Simulation summary

| Crystal | Space group | System | Method | Result | measured |
|---|---|---|---|---|---|
| Al3CuNi | P3m1 | - | r²SCAN | calculated E_g 0.00 eV | - |
| TcLi2O3 | C2/m | - | r²SCAN | formation enthalpy -1.99 eV/atom | - |
| Be7Co2Si2 | Pm | - | GGA-PBE | formation enthalpy -0.19 eV/atom | - |
| B2 IrY | - | - | GGA-PBE | formation enthalpy -0.79 eV/atom | formation enthalpy -0.683 eV/atom (powder, direct synthesis calorimetry at 1473 K) |
| Cs2SnS3 | C2/m | - | r²SCAN | atomic volume 37.2 Å3/atom | - |
| Sr2Ni3Ge2 | R-3m | - | r²SCAN | density 5.57 g/cc; energy relative to competing phases 313 meV/atom; atomisation energy per atom 3.78 eV/atom; total DOS at the Fermi energy 0.69 per eV per atom | - |
| CrBrCl | Pmn21 | - | r2SCAN+rVV10 | formation enthalpy -1.20 eV/atom | - |
| Li5BrCl4 | R-3m | - | GGA-PBE | net magnetic moment μ 0.00 μB per atom | - |
| Au2Ba3O6 | C2/m | - | an optimally tuned hybrid with spin-orbit coupling | calculated E_g 3.59 eV | - |
| Mn3Ca4O7 | R3 | double counting: following, kelvin: 600 | PBEsol+DMFT at 600 K, paramagnetic | DMFT-calculated electronic gap of the paramagnet 4.4 eV; DMFT long-time local moment along one axis in the paramagnetic state, maximum over sites 4.9 μB; largest DMFT instantaneous local moment m_inst along the spin quantisation axis 4.87 μB | - |
| sodium cobalt(II) phosphate (NaCoPO4) | P21 | - | GGA-PBE | density 2.90 g/cc; energy relative to competing phases 11 meV/atom; atomisation energy per atom 4.98 eV/atom | - |
| C2HO2NS2 | P-1 | - | r2SCAN+D4 | net magnetic moment μ 0.00 μB per atom | - |
| mercurous tellurite (Hg2TeO3) | Pma2 | - | r2SCAN+rVV10 | atomic volume 19.4 Å3/atom | volume 19.69 Å³/atom (diffraction) |
| PbF2 | P63mc | - | r2SCANh | formation enthalpy -2.51 eV/atom | PbF2 (orthorhombic, Pnma): formation enthalpy -677 kJ/mol (298 K) |
| Lu4Zr2O7N2 | C2/m | - | HSE | calculated minimum direct band gap 4.43 eV; density 8.91 g/cc | - |
| Ir5Ce | F-43m | - | GGA-PBE | density 17.78 g/cc; energy relative to competing phases 339 meV/atom; atomisation energy per atom 6.91 eV/atom; total DOS at the Fermi energy 1.64 per eV per atom | - |
| indium(I) tetrafluoroborate (InBF4) | Pnma | - | HSE06 under pressure (with r2SCAN's cells and pressures) | volume deformation potential a_V of the smallest direct HSE06 gap 1.66 eV | - |
| AgRbF2 | Cmcm | - | r²SCAN | atomic volume 18.9 Å3/atom | - |
| NiSr2TeO6 | Fm-3m | - | r2SCAN+U | formation enthalpy -2.22 eV/atom | - |
| SrPbSiO6Se | Cm | - | HSE | calculated E_g 4.80 eV | - |
| Cd3KCs2P3 | P4/nmm | - | r²SCAN | atomic volume 28.9 Å3/atom | - |
| rubidium tetrafluoroaluminate (RbAlF4) | P-62m | - | HSE | calculated E_g 9.44 eV | - |
| CrSr2O3 | Immm | - | GGA-PBE | formation enthalpy -2.36 eV/atom | - |
| AcLuS3 | Cmcm | - | r2SCAN+rVV10 | first-step mass loss due to S release 6.4 % | - |
| FeTi2N | P63/mmc | - | r²SCAN | maximum on-site magnetic moment 2.32 μB; magnetisation μ_0M 0.27 T; absolute spin polarisation at the Fermi level 2 %; magnetic energy difference ΔE = E_other − E_FM (lowest-energy other order) 26 meV per magnetic atom | - |
| Fe3MnGe2 | Amm2 | - | r²SCAN | net magnetic moment μ 1.61 μB per atom | - |
| BiTlTi6 | Pm-3 | - | GGA-PBEsol | atomic volume 17.8 Å3/atom | - |
| Mn4Li3NaF20 | I41/a | - | r2SCAN+rVV10 | maximum on-site magnetic moment 2.36 μB; magnetisation μ_0M 0.00 T; magnetic energy difference ΔE = E_other − E_FM (lowest-energy other order) -5 meV per magnetic atom | - |
| Bi2Te2BrCl | Pm | - | r2SCAN+D3 | atomic volume 34.3 Å3/atom | - |
| Ni2Cs5B3O10 | P2 | - | r2SCAN+U | net magnetic moment μ 0.00 μB per atom | - |
| Cu4Zr2YSi4 | Immm | - | GGA-PBE | atomic volume 15.7 Å3/atom | - |
| AlThF7 | P21 | - | r²SCAN | atomic volume 14.0 Å3/atom | - |